Mn2SSe in P3m1; GGA-PBE (remark: not the ground state; doubtful: it includes the strain energy of another functional's geometry); energy of formation -0.41 eV per atom
alpha-PbO2-type SnO2 in Pbcn; LAK (remark: doubtful: it includes the strain energy of another functional's geometry); energy of formation -2.02 eV per atom [experiment: SnO2 (rutile, P42/mnm): formation enthalpy -138.8 kcal/mol]
HfTa4C5 in R-3m, -0.5% biaxial strain in the (0001) plane; GGA-PBEsol; density of states within about 0.2 eV of the Fermi level 0.275 states/eV per atom; energy relative to the unstrained cell 1.082 meV/atom; mean in-plane stress, positive in tension -3.054 GPa
molybdenum ditelluride (MoTe₂), sheet, uniaxial strain of +6% parallel to the shortest primitive vector, no Poisson relaxation; GGA-PBE; energy relative to the unstrained cell 28.39 meV/atom; uniaxial stress, positive in tension 3.902 N/m
NaBiTe₂ in R-3m, rhombohedral; PW91; elastic constant C11 57.04 GPa
Mg₂CdSn₅Se₈ in Pm, monoclinic; rev-vdW-DF2; density 5.191 g/cm³; mean distance to the nearest neighbour 2.697 Å; lattice constant a 9.991 Å; lattice constant b 4.137 Å; lattice constant c 11.29 Å; β of the conventional cell 108.1 °
lanthanum scandate (LaScO₃) in P3m1, trigonal, cell parameters taken from LaLuO₃; r²SCAN; calculated smallest direct gap 3.043 eV [experiment: unstrained LaScO3 (Pnma): band gap 6.0 eV (onset of optical conductivity)]
Mn2PI in P3m1; GGA-PBEsol (remark: not the ground state); density of states within about 0.2 eV of the Fermi level 0.858 states/eV per atom; mean Fermi velocity 2.227 10⁵ m/s; spin polarisation near the Fermi level -40.34 %; largest spin moment on one atom 3.902 μB
Tl3GeF7 in P4/mbm, +0.8% biaxial strain in the (001) plane; GGA-PBEsol; calculated smallest direct gap 3.415 eV
ordered Hf₀.₅Zr₀.₅SeTe in Pm, monoclinic, -2.4% uniaxial strain parallel to [001]; PBE+D3(BJ); lattice constant a 6.386 Å; lattice constant b 3.818 Å; lattice constant c 6.420 Å; density 7.244 g/cm³; mean distance to the nearest neighbour 2.722 Å; shortest distance from Hf to its first shell of neighbours 2.635 Å
ordered Cd₀.₃₇₅Zn₀.₆₂₅S in P3m1, trigonal; Stillinger-Weber (force field); volume 21.5 Å³ per atom
tantalum disulfide (TaS₂) in R-3m, rhombohedral; LDA (remark: doubtful: it includes the strain energy of another functional's geometry); energy relative to the trigonal prismatic (2H) structure 34.76 meV/atom
CsKMgSe₂ in P-4m2, tetragonal, cell parameters taken from CsKMgTe₂; PBEsol+SOC; mean electron mass 0.26 electron masses
Hf₄VC₅ in R-3m, rhombohedral; SevenNet-l3i5 (machine-learned potential); volume 11.8 Å³ per atom
In₃PAsBi in Pm, monoclinic, (001)-plane biaxial strain: -0.8%; GGA-PBE; energy relative to the unstrained cell 1.128 meV/atom; mean in-plane stress, positive in tension -0.713 GPa
ScGaO₃ in R32, rhombohedral, ε_biax = +2.4% in the (0001) plane, all other strains zero; GGA-PBE; mean distance to the nearest neighbour 2.049 Å; shortest distance from O to its first shell of neighbours 2.025 Å; longest distance from O to its first shell of neighbours 2.253 Å